Computed values

| formula | symmetry | system | method | remark | result | lab value |
|---|---|---|---|---|---|---|
| TiAgPt$_{2}$ | P4/mmm, no. 123 | - | PET-OMat-S (machine-learned potential) | - | cell volume per atom 15.9 A^3/atom | - |
| ordered GaSb$_{1.5}$P$_{1.5}$As | Imm2, no. 44 | - | GGA-PBE | doubtful | DOS within ~0.2 eV of E$_{F}$ 0.094 states/eV per atom | - |
| SnSSe | Cm | +2% uniaxial strain along [010], other dimensions held | PBE+D3(BJ) | - | nearest-neighbor distance averaged over all atoms 2.634 angstrom; minimum distance from Sn to its nearest neighbors 2.586 angstrom; d$_{max}$ from Sn to its first coordination shell 2.732 angstrom | - |
| ordered In$_{0.75}$Ga$_{0.25}$Sb | P$\bar{4}$3m, no. 215 | - | DFT-LDA | doubtful | empirical Vickers hardness estimate 2.729 GPa; longitudinal wave velocity of the polycrystalline aggregate 3.535 km s⁻¹; v$_{t}$ (polycrystal) 1.763 km s⁻¹; Debye temperature derived from elastic moduli 185.2 K | - |
| rocksalt lead monotelluride | - | - | PET-OMAD-S (machine-learned potential) | - | cell volume per atom 33.4 A^3/atom | volume 33.36 Å³/atom (120 K, diffraction) |
| iron monoxide | Fm$\bar{3}$m, no. 225 | biaxial ε$_{∥}$ = +2.4%, (111) plane | MACE-MPA-0 (machine-learned potential) | - | cell volume per atom 11.3 A^3/atom | unstrained FeO (Fm-3m): volume 10.12 Å³/atom (298 K, diffraction) |
| iron monoselenide | P6$_{3}$/mmc, no. 194 | - | DFT-LDA | - | DOS within ~0.2 eV of E$_{F}$ 1.150 states/eV per atom; Fermi-surface average of v$_{F}$ 2.678 10⁵ m/s; spin polarization around the Fermi energy -40.75 %; highest spin moment of any atom 1.832 μB | - |
| KLaRu2O6 | Imm2 | - | optB88-vdW | - | net magnetization 0.35 μ_B/atom | - |
| Mo$_{4}$AlC$_{3}$ | P6$_{3}$/mmc, no. 194 | - | optB88-vdW | - | DOS within ~0.4 eV of E$_{F}$ 0.664 states/eV per atom | - |
| tantalum monoarsenide | I4$_{1}$md, no. 109 | biaxial ε$_{∥}$ = +0.5%, (001) plane | GGA-PBEsol | - | cell volume per atom 17.2 A^3/atom | - |
| CoFe | R$\bar{3}$m, no. 166 | - | r²SCAN | - | net magnetization 2.22 μ_B/atom | CoFe (Pm-3m): saturation moment per atom 2.5 μB (0 K) |
| Hf3AlC2 | P63/mmc | on the lattice of Ti3AlC2 | r²SCAN | - | elastic stiffness constant C$_{33}$ 525.4 GPa; elastic stiffness constant C$_{44}$ 203.6 GPa; Poisson's ratio (Hill) 0.258; longitudinal wave velocity of the polycrystalline aggregate 6.687 km s⁻¹; v$_{t}$ (polycrystal) 3.817 km s⁻¹; Debye temperature derived from elastic moduli 541.9 K | - |